First-principles data

When In7As6Sb in R3m is calculated with DFT-PBEsol, the volume is 29.1 Å³ per atom.
When Au is calculated with AM05, the volume is 16.9 Å³ per atom. Experiment gives it a volume of 16.96 Å³/atom (diffraction).
When ZrS2 in Fm-3m is calculated with GFN1-xTB (tight binding), the total energy with respect to the P42/nmc structure is 31.02 meV/atom.
When HgCd2SeTe2 in I-4m2 is calculated with Stillinger-Weber (force field), the elastic constant C44 is 24.02 GPa, the Poisson's ratio (Voigt–Reuss–Hill average) is 0.305, the longitudinal wave velocity of the polycrystalline aggregate is 3.320 km s⁻¹, the aggregate shear-wave velocity VS is 1.757 km s⁻¹ and the Debye temperature ΘD from the average sound velocity is 184.8 K.
We ran DFT-PBEsol on CdCaSi2O6 in C2/c and found that its harmonic mean of the directional hole effective masses is 2.215 m_0, its VRH shear modulus G is 39.33 GPa, its E_Hill is 103.8 GPa, its Poisson's ratio (Voigt–Reuss–Hill average) is 0.320 and its longitudinal wave velocity of the polycrystalline aggregate is 5.970 km s⁻¹.
When SnSiP2 in P3m1 is calculated with DFT-PBE, the volume is 28.2 Å³ per atom.
We ran DFT-PBE on Al2LaScO6 in P-3m1 (remark: without LO-TO splitting) and found that its highest Γ-point phonon frequency is 821 cm^-1.
We ran GFN1-xTB (tight binding) on In5P3As2 in I-4m2 and found that its VRH shear modulus G is 20.06 GPa, its E_Hill is 54.28 GPa, its elastic constant C11 is 93.94 GPa, its elastic constant C12 is 38.86 GPa, its elastic constant C13 is 52.09 GPa and its elastic constant C33 is 80.16 GPa.
When VYO3 in Imma (+2% strain applied along the [010] axis) is calculated with DFT-PBE, the density of states within about 0.2 eV of the Fermi energy is 0.514 states/eV per atom, the spin polarization near the Fermi level is 99.99 % and the maximum local spin moment is 1.776 Bohr magnetons. Experiment gives unstrained VYO3 (low-temperature perovskite phase (below 75 K), Pnma) an ordered moment of 1.72 μB (single crystal, for V, neutron diffraction magnetic refinement).
We ran DFT-PBE on SnWS4 in Imma and found that its volume is 23.8 Å³ per atom.
We ran DFT-PBEsol on delta-Ni3Nb ((001) biaxial strain, ε∥ = -3%, ε⊥ = 0) and found that its calculated Eg is 0.00 eV.
We ran DFT-PBE on RbNaHI in P4mm and found that its electron effective mass m* is 0.43 m_0.